DFT results

Compound & Symmetry & Case & experiment & Functional & Remark & Result \\
\hline
fergusonite LuNbO4 & C2/c & - & - & DFT-r2SCAN & - & bulk modulus 162 GPa \\
CaMg2As2 & P-3m1 & - & volume 23.26 Å³/atom (diffraction) & r2SCAN+rVV10 & - & volume 23.1 Å³/atom \\
Co$_6$AlGe & P4/mmm, #123 & - & - & DFT-PBEsol & - & density 8.55 g/cm³; energy above competing phases 76 meV/atom; states at Fermi level 1.19 per eV per atom \\
Al$_2$SeS$_2$ & I4$_1$md, #109 & - & - & DFT-r2SCAN & - & formation energy -1.17 eV/atom \\
Ag2HgGeTe2Se2 & C2 & interstitial Ga & - & a hydrogen-like model (on r2SCAN+rVV10's band mass) & a hydrogen-like estimate & defect's donor level by HSE06, below the conduction-band bottom 0.01 eV \\
Sr$_2$V$_3$O$_9$ (20-1) & Cc, #9 & - & - & DFT-r2SCAN & may be polar & surface energy 0.73 J/m2 \\
Zr$_5$Sn$_4$ & P6$_3$/mcm, #193 & - & - & DFT-r2SCAN & - & shear modulus 68 GPa; Young's modulus 170 GPa \\
chalcopyrite AgGaSe$_2$ (110) & - & - & - & RPBE & relaxed again to a volume 8% larger than its try's & adsorption energy of O by RPBE 1.85 eV; adsorption energy of CO by RPBE -0.07 eV; adsorption energy of O less that of CO by RPBE 1.93 eV \\
Cd5TeS4 & I-4m2 & (100) surface & - & r2SCAN+rVV10 & - & surface energy 0.51 J/m2 \\
TaPd$_6$In & P4/mmm, #123 & - & - & DFT-r2SCAN & - & density 12.46 g/cm³; energy above competing phases -20 meV/atom; cohesive energy 4.91 eV/atom; states at Fermi level 0.12 per eV per atom \\
Sc8CS4 & R-3m & - & - & DFT-r2SCAN & - & density 3.36 g/cm³; energy above competing phases 34 meV/atom; cohesive energy 5.42 eV/atom; states at Fermi level 0.43 per eV per atom \\
Bi$_2$Ge$_2$Se$_5$ & P-3m1, #164 & - & - & DFT-HSE06 & - & calculated least direct gap 0.79 eV; calculated band gap with spin-orbit coupling 0.38 eV \\
beta-NaFeO2-type MgSiN$_2$ & - & - & MgSiN2 (Pna21): smallest direct gap 6.35 eV (film, optical transmittance) & DFT-HSE06 & - & calculated least direct gap 6.05 eV \\
CaCu4As3 & P4/mmm & - & - & DFT-r2SCAN & - & calculated band gap 0.00 eV \\
Rb$_2$Ba$_6$Sb$_5$HO (001) & I4/mcm, #140 & - & - & r2SCAN+rVV10 & may be polar & surface energy 0.50 J/m2 \\
Ti$_3$GeN & Pm-3m, #221 & - & - & DFT-r2SCAN & - & density 5.52 g/cm³; energy above competing phases 240 meV/atom; cohesive energy 5.57 eV/atom; states at Fermi level 0.84 per eV per atom \\